First-principles data

orthorhombic Ba4Mg4AsP3O2 (space group Amm2), -4.5% biaxial (010) strain at constant perpendicular cell length
functional: HSE
mean distance to the nearest neighbour: 2.479 Å
shortest distance from O to its first shell of neighbours: 2.126 Å
longest distance from O to its first shell of neighbours: 2.126 Å

monoclinic InGaAlSb3 (space group Cm), uniaxial [001] strain of +1.5%
functional: r²SCAN
volume: 31.2 Å³/atom

tetragonal LiAgTlAlS4 (space group I-4)
functional: mBJ
mean electron mass: 0.51 m_e

trigonal Zr2O (space group P-3m1), same cell size and shape as Ti2O
functional: r²SCAN+rVV10
density of states within about 0.2 eV of the Fermi level: 0.438 states/eV per atom
mean Fermi velocity: 4.261 10⁵ m/s

tetragonal Hf2V2SiGe (space group I4mm)
functional: GGA-PBEsol
energy of formation: -0.71 eV/atom

rhombohedral CdScPS (space group R3m), same cell size and shape as CdInPS
functional: GGA-PBEsol
elastic constant C33: 94.61 GPa
elastic constant C44: 9.22 GPa
Poisson's ratio (Hill average): 0.408
longitudinal speed of sound in a polycrystal: 4.620 km/s
transverse speed of sound in a polycrystal: 1.823 km/s
elastic Debye temperature: 209.9 K

orthorhombic Ta2Nb3Au (space group Cmmm)
functional: MACE-MPA-0 (machine-learned potential)
volume: 18.1 Å³/atom

trigonal Fe2Si (space group P-3m1), ε_biax = -0.5% in the (0001) plane
functional: MS1
remark: doubtful
net moment: 0.67 μB/atom

triclinic C8H8OS2 (space group P-1), +1.5% biaxial (001) strain at constant perpendicular cell length
functional: r²SCAN+D3(BJ)
remark: doubtful
hole mass (harmonic mean over directions): 4.496 m_e

Ba2PtNi3 (space group R-3m)
functional: HSE
remark: without LO-TO splitting
top optical phonon: 168 cm-1

cubic SiC2N4 (space group Pn-3m)
functional: HSE
lattice constant a: 6.636 Å
density: 1.229 g/cm³
mean distance to the nearest neighbour: 1.267 Å

monoclinic CdAl2O4 (space group P2_1/m), ε_biax = -1% in the (001) plane
functional: GGA-PBEsol
hole mass (harmonic mean over directions): 0.907 m_e
energy relative to the unstrained cell: 4.782 meV/atom
mean in-plane stress, positive in tension: -3.817 GPa

Fe5Pd6Ge (space group Immm)
functional: GGA-PBEsol
net moment: 1.34 μB/atom

C26H20N2O4Se4 (space group C2/c), on the lattice of C26H20N2O4S4
functional: HSE06+D3(BJ)
theoretical band gap: 1.45 eV

Mg3Cd2ZnS6 (space group P3m1)
functional: MACE-MPA-0+D3(BJ) (machine-learned potential)
elastic constant C44: 14.68 GPa
Poisson's ratio (Hill average): 0.369
longitudinal speed of sound in a polycrystal: 4.984 km/s
transverse speed of sound in a polycrystal: 2.269 km/s
elastic Debye temperature: 268.4 K

Ti8C2N3 (space group C2/m)
functional: r²SCAN
volume: 11.9 Å³/atom

monoclinic C5Cl2BrI2N (space group P2_1/c)
functional: rVV10
lowest optical phonon at the zone centre (negative if imaginary): 16.06 cm⁻¹

tetragonal Fe7Pt (space group I4/mmm)
functional: GGA-PBEsol
density of states within about 0.2 eV of the Fermi level: 0.730 states/eV per atom
spin polarisation near the Fermi level: -12.43 %
largest spin moment on one atom: 2.612 μB
magnetocrystalline anisotropy (positive for an easy axis): 0.056 meV/atom
magnetocrystalline anisotropy per volume (positive for an easy axis): 0.763 MJ/m³
orbital moment of the most magnetic element: 0.059 μB

orthorhombic Ti2Al (space group Cmcm)
functional: HSE
energy of formation: -0.33 eV/atom

orthorhombic Nb2SeS (space group Fmm2)
functional: GGA-PBEsol
theoretical band gap: 0.00 eV

orthorhombic Cs2CaClI3 (space group Immm)
functional: HSE
theoretical smallest direct gap: 5.054 eV

Sn3MgS4 (space group Pm-3m)
functional: r²SCAN
volume: 22.9 Å³/atom

monoclinic CuZnInSe3 (space group Cm)
functional: MACE-MPA-0 (machine-learned potential)
remark: without LO-TO splitting
top optical phonon: 223 cm-1

HgO (space group I4/mmm)
functional: SevenNet-l3i5 (machine-learned potential)
volume: 15.0 Å³/atom
lab value: HgO (Imm2): volume = 16.13 Å³/atom (diffraction)

hexagonal Ba6CdBiSb (space group P-6)
functional: r²SCAN
density: 5.237 g/cm³
mean distance to the nearest neighbour: 3.623 Å
lattice constant a: 9.276 Å
lattice constant c: 5.392 Å
mean distance from the Cd site to its 9 nearest neighbours: 3.704 Å

Cd2Zn2SeTe3 (space group P-4m2)
functional: GW (G0W0 from HSE06)
theoretical band gap: 1.94 eV

monoclinic InGaTa2O8 (space group Cm)
functional: DFT-LDA
theoretical smallest direct gap: 4.286 eV

orthorhombic HfSiO4 (space group Cmmm)
functional: HSE
theoretical smallest direct gap: 3.516 eV

As4GeS8 (space group F-43m)
functional: HSE
lattice constant a: 10.54 Å
density: 3.562 g/cm³
mean distance to the nearest neighbour: 2.333 Å
shortest distance from As to its first shell of neighbours: 2.405 Å
longest distance from As to its first shell of neighbours: 2.792 Å

rhombohedral HfNb3O8 (space group R-3m)
functional: r²SCAN
density of states within about 0.4 eV of the Fermi level: 0.802 states/eV per atom

hexagonal VPd3 (space group P6_3/mmc), +1.5% biaxial (0001) strain at constant perpendicular cell length
functional: HSE
theoretical band gap: 0.00 eV

tetragonal TaRu (space group P4/mmm), +1% biaxial (100) strain at constant perpendicular cell length
functional: GGA-PBEsol
reflectance at 589 nm: 51.15 %
refractive index at 589 nm: 4.056
extinction coefficient at 589 nm: 2.766
refractive index at 193 nm: 1.144
extinction coefficient at 193 nm: 2.852